Simulation summary

| Compound | Space group | Functional | Result | experimental value |
|---|---|---|---|---|
| spinel zinc ferrite | Fd-3m, no. 227 | BEEF-vdW | isotropic shear modulus 60.1 GPa; isotropic Young's modulus 159 GPa; isotropic Poisson's ratio 0.322; elastic constant C11 203 GPa; elastic constant C12 122 GPa; elastic constant C13 122 GPa | shear modulus 62.5 GPa (single crystal, Hill average of ultrasonic elastic constants of Watanabe et al.), C11 250.5 GPa (ultrasonic phase comparison), C12 148.4 GPa (ultrasonic phase comparison) |
| B2 nickel monoaluminide | - | r2SCAN+D4 | isotropic shear modulus 87.7 GPa; isotropic Young's modulus 227 GPa; isotropic Poisson's ratio 0.292; elastic constant C11 240 GPa; elastic constant C12 153 GPa; elastic constant C13 153 GPa | shear modulus 71.5 GPa (B2, 298 K), Young's modulus 206 GPa (B2), Poisson's ratio 0.313 (298 K), C11 211.5 GPa (single crystal), C12 143.2 GPa (B2) |
| H-phase Ti2AlN | - | OFR2 | isotropic shear modulus 128 GPa; isotropic Young's modulus 306 GPa; isotropic Poisson's ratio 0.198; elastic constant C11 336 GPa; elastic constant C12 74.0 GPa; elastic constant C13 97.0 GPa | shear modulus 112 GPa (ultrasonic pulse echo), Young's modulus 285 GPa (polycrystal, resonant ultrasound spectroscopy), Poisson's ratio 0.18 (MAX phase, hexagonal) |
| 413 MAX phase AlTi4N3 | - | PBE+D3 | isotropic shear modulus 164 GPa; isotropic Young's modulus 391 GPa; isotropic Poisson's ratio 0.195; elastic constant C11 433 GPa; elastic constant C12 108 GPa; elastic constant C13 112 GPa | shear modulus 127 GPa (polycrystal, 295 K, ultrasonic pulse-echo), Young's modulus 310 GPa (polycrystal, 295 K, ultrasonic pulse-echo), Poisson's ratio 0.22 |
| β-sodium borohydride | P42/nmc, no. 137 | HSE06+D3 | isotropic shear modulus 13.9 GPa; isotropic Young's modulus 35.0 GPa; isotropic Poisson's ratio 0.263 | - |
| 211 MAX phase vanadium aluminum carbide | - | vdW-DF3-opt2 | isotropic shear modulus 136 GPa; isotropic Young's modulus 325 GPa; isotropic Poisson's ratio 0.197; elastic constant C11 346 GPa; elastic constant C12 76.1 GPa; elastic constant C13 109 GPa | shear modulus 116 GPa, Young's modulus 277 GPa (polycrystal, sound velocity), Poisson's ratio 0.2 (211 MAX phase) |
| cobalt monophosphide | Pnma, no. 62 | HSE06 hybrid DFT | isotropic shear modulus 124 GPa; isotropic Young's modulus 309 GPa; isotropic Poisson's ratio 0.247; elastic constant C11 398 GPa; elastic constant C12 111 GPa; elastic constant C13 83.8 GPa | - |
| B1 potassium bromide | - | r2SCANh | isotropic shear modulus 8.68 GPa; isotropic Young's modulus 22.0 GPa; isotropic Poisson's ratio 0.268; elastic constant C11 38.4 GPa; elastic constant C12 4.6 GPa; elastic constant C13 4.6 GPa | shear modulus 7.9 GPa (rock salt, single crystal, 300 K, Hill average of single-crystal constants, ultrasonic pulse), Young's modulus 26.9 GPa (cubic, single crystal), Poisson's ratio 0.3 (rocksalt), C11 34.2 GPa (293 K), C12 5.8 GPa (NaCl type, single crystal, 298 K, adiabatic) |
| chalcopyrite zinc silicon phosphide | I-42d, no. 122 | vdW-DF-cx | isotropic shear modulus 54.3 GPa; isotropic Young's modulus 136 GPa; isotropic Poisson's ratio 0.251; elastic constant C11 141 GPa; elastic constant C12 63.4 GPa; elastic constant C13 67.8 GPa | - |
| rutile cobalt(II) fluoride | - | MS2 | isotropic shear modulus 28.9 GPa; isotropic Young's modulus 79.6 GPa; isotropic Poisson's ratio 0.376; elastic constant C11 110 GPa; elastic constant C12 100 GPa; elastic constant C13 91.3 GPa | shear modulus 37.71 GPa (rutile, 298 K, Hill average from single-crystal elastic constants, ultrasonic pulse), Poisson's ratio 0.347 (rutile, 298 K, Hill average from single-crystal elastic constants, ultrasonic pulse) |
| B1 strontium selenide | - | r2SCAN meta-GGA | isotropic shear modulus 29.9 GPa; isotropic Young's modulus 73.4 GPa; isotropic Poisson's ratio 0.226; elastic constant C11 103 GPa; elastic constant C12 15.4 GPa; elastic constant C13 15.4 GPa | - |
| YbTe | Fm-3m | HSEsol | isotropic shear modulus 28.7 GPa; isotropic Young's modulus 70.1 GPa; isotropic Poisson's ratio 0.218; elastic constant C11 104 GPa; elastic constant C12 10.2 GPa; elastic constant C13 10.2 GPa | - |
| rhombohedral Bi2Se3 | R-3m | r2SCAN+D3 | isotropic shear modulus 20.2 GPa; isotropic Young's modulus 50.2 GPa; isotropic Poisson's ratio 0.245; elastic constant C11 84.8 GPa; elastic constant C12 23.8 GPa; elastic constant C13 18.2 GPa | Bi2Se3 (R-3m): Young's modulus 58.6 GPa (thin film on sapphire, approximate value) |
| γ'-molybdenum monocarbide | - | rVV10 | isotropic shear modulus 125 GPa; isotropic Young's modulus 331 GPa; isotropic Poisson's ratio 0.325; elastic constant C11 484 GPa; elastic constant C12 148 GPa; elastic constant C13 292 GPa | MoC (hexagonal): Poisson's ratio 0.204 |
| topaz-OH (Al2SiO4(OH)2) | Pnma, no. 62 | BEEF-vdW | isotropic shear modulus 100 GPa; isotropic Young's modulus 244 GPa; isotropic Poisson's ratio 0.221; elastic constant C11 323 GPa; elastic constant C12 74.7 GPa; elastic constant C13 107 GPa | - |
| perovskite samarium scandate | - | r2SCAN0 | isotropic shear modulus 95.2 GPa; isotropic Young's modulus 244 GPa; isotropic Poisson's ratio 0.282; elastic constant C11 331 GPa; elastic constant C12 127 GPa; elastic constant C13 137 GPa | - |
| pyrite-type manganese disulfide | - | r2SCAN+D4 | isotropic shear modulus 40.6 GPa; isotropic Young's modulus 102 GPa; isotropic Poisson's ratio 0.250; elastic constant C11 127 GPa; elastic constant C12 37.9 GPa; elastic constant C13 37.9 GPa | - |
| delafossite palladium cobaltate | - | vdW-DF3-opt2 | isotropic shear modulus 88.8 GPa; isotropic Young's modulus 235 GPa; isotropic Poisson's ratio 0.321; elastic constant C11 325 GPa; elastic constant C12 128 GPa; elastic constant C13 141 GPa | - |
| half-Heusler zirconium nickel tin | F-43m, no. 216 | HSE06 hybrid DFT | isotropic shear modulus 82.8 GPa; isotropic Young's modulus 206 GPa; isotropic Poisson's ratio 0.244; elastic constant C11 259 GPa; elastic constant C12 71.7 GPa; elastic constant C13 71.7 GPa | shear modulus 85 GPa (half-Heusler, isotropic polycrystal, printed as c44, RUS), Young's modulus 214 GPa (half-Heusler, polycrystal, PECS sintered, RUS), Poisson's ratio 0.249 (half-Heusler, polycrystal, hot-pressed) |
| AlB2-type scandium diboride | - | BLYP | isotropic shear modulus 179 GPa; isotropic Young's modulus 404 GPa; isotropic Poisson's ratio 0.127; elastic constant C11 465 GPa; elastic constant C12 51.0 GPa; elastic constant C13 61.2 GPa | Young's modulus 480 GPa (experiment quoted from Levchenko et al.) |
| rock-salt rubidium iodide | - | PBE+D3 | isotropic shear modulus 5.29 GPa; isotropic Young's modulus 13.7 GPa; isotropic Poisson's ratio 0.298; elastic constant C11 29.5 GPa; elastic constant C12 2.3 GPa; elastic constant C13 2.3 GPa | shear modulus 5.03 GPa, Young's modulus 13 GPa (polycrystal, 298 K), Poisson's ratio 0.303 (rock salt, 298 K, Hill average of measured single-crystal constants, ultrasonic pulse), C11 25.73 GPa (NaCl type, single crystal, 298 K, adiabatic), C12 3.82 GPa (cubic, single crystal, 300 K) |
| monoclinic indium niobate | - | r2SCAN+D3 | isotropic shear modulus 69.0 GPa; isotropic Young's modulus 184 GPa; isotropic Poisson's ratio 0.333; elastic constant C11 273 GPa; elastic constant C12 155 GPa; elastic constant C13 156 GPa | - |
| cubic BAs | F-43m | BEEF-vdW | isotropic shear modulus 125 GPa; isotropic Young's modulus 283 GPa; isotropic Poisson's ratio 0.132; elastic constant C11 264 GPa; elastic constant C12 59.8 GPa; elastic constant C13 59.8 GPa | shear modulus 128 GPa (zincblende, single crystal, averaged), Young's modulus 388 GPa (cubic, single crystal), Poisson's ratio 0.22 (cubic), C11 285 GPa (cubic, single crystal, 298 K), C12 76 GPa (single crystal, 295 K, picosecond interferometry) |
| titanium aluminum carbide 312 | P63/mmc, no. 194 | DFT-LDA | isotropic shear modulus 139 GPa; isotropic Young's modulus 330 GPa; isotropic Poisson's ratio 0.189; elastic constant C11 390 GPa; elastic constant C12 86.6 GPa; elastic constant C13 80.5 GPa | shear modulus 124 GPa, Young's modulus 304 GPa (polycrystal, fine-grained), Poisson's ratio 0.2 |